Compound; Symmetry; Theory; Result; experiment
Gd6CoCl10; P-1, #2; HSE06; calculated minimum direct band gap 0.94 eV; -
C13H11Cl2N; P-1; r2SCAN+rVV10; calculated minimum direct band gap 3.15 eV; -
Yb2Cu2O5; Pna2_1, #33; HSE06; calculated minimum direct band gap 4.00 eV; -
K2NaCdBr5; Cmc21; HSE06; "calculated minimum direct band gap 3.93 eV; calculated Eg (with SOC) 3.82 eV; calculated lowest direct energy gap with spin–orbit effects 3.83 eV"; -
Y3InO6; R-3, #148; GW (G₀W₀@r2SCAN); "calculated minimum direct band gap 5.88 eV; VBM quasiparticle weight Z 0.78; QP weight at the CBM 0.84; calculated Eg (with SOC) 5.70 eV; calculated lowest direct energy gap with spin–orbit effects 5.87 eV"; Y1.5In0.5O3 (alloy, Ia-3): band gap 4.7 eV (film, UV-vis transmission)
PbFCl-type CaBrF; -; HSE06; "calculated minimum direct band gap 6.60 eV; calculated Eg (with SOC) 6.42 eV; calculated lowest direct energy gap with spin–orbit effects 6.42 eV"; -
Ba3In2O6; I4/mmm; HSE06; "calculated minimum direct band gap 2.84 eV; calculated Eg (with SOC) 2.10 eV"; band gap 2.8 eV (tetragonal, powder)
U2(PO4)3; Cc, #9; HSE06; calculated minimum direct band gap 1.79 eV; -
Na1.5Li1.5ScF6 garnet; -; HSE06; "calculated minimum direct band gap 9.52 eV; calculated Eg (with SOC) 9.41 eV"; -
AuSbS2; R-3m, #166; HSE06; "calculated minimum direct band gap 2.34 eV; calculated Eg (with SOC) 0.88 eV; calculated lowest direct energy gap with spin–orbit effects 2.28 eV"; -
K2BaHg2Se4; C2/m, #12; HSE06; "calculated minimum direct band gap 1.59 eV; calculated Eg (with SOC) 1.50 eV; calculated lowest direct energy gap with spin–orbit effects 1.50 eV"; -
Ba6Rh2PBr3; C2/m, #12; HSE06; "calculated minimum direct band gap 1.20 eV; calculated Eg (with SOC) 1.20 eV"; -
LaCeF6; Amm2, #38; HSE06; calculated minimum direct band gap 4.80 eV; -
Pb2O3; Cmcm, #63; HSE06; "calculated minimum direct band gap 2.04 eV; calculated Eg (with SOC) 1.86 eV; calculated lowest direct energy gap with spin–orbit effects 2.02 eV"; -
Rb3ReH8; I-42m, #121; HSE06; "calculated minimum direct band gap 3.24 eV; calculated Eg (with SOC) 3.24 eV; calculated lowest direct energy gap with spin–orbit effects 3.24 eV"; -
VS2; P-6m2, #187; HSE06; calculated minimum direct band gap 0.95 eV; -
Ra3SiO5; I4/mcm, #140; r2SCAN; "calculated minimum direct band gap 3.85 eV; calculated Eg (with SOC) 3.75 eV"; -
Li4Lu2O5; Cmmm; HSE06; "calculated minimum direct band gap 4.42 eV; calculated Eg (with SOC) 4.37 eV; calculated lowest direct energy gap with spin–orbit effects 4.37 eV"; -
MnS6Br2; C2/m, #12; HSE06; calculated minimum direct band gap 3.00 eV; -
AgS2IO8; C2/m, #12; HSE06; "calculated minimum direct band gap 3.27 eV; calculated Eg (with SOC) 2.98 eV; calculated lowest direct energy gap with spin–orbit effects 3.15 eV"; -
Ca2MnS3; Pnma, #62; HSE06; calculated minimum direct band gap 3.04 eV; -
InTiF6; P-1, #2; HSE06; calculated minimum direct band gap 3.09 eV; -
CsRb2U2O7; Cmcm, #63; r2SCAN+U; "calculated minimum direct band gap 1.54 eV; calculated Eg (with SOC) 1.23 eV"; -
NaYO2; R-3m; HSE06; "calculated minimum direct band gap 6.03 eV; calculated Eg (with SOC) 6.00 eV"; -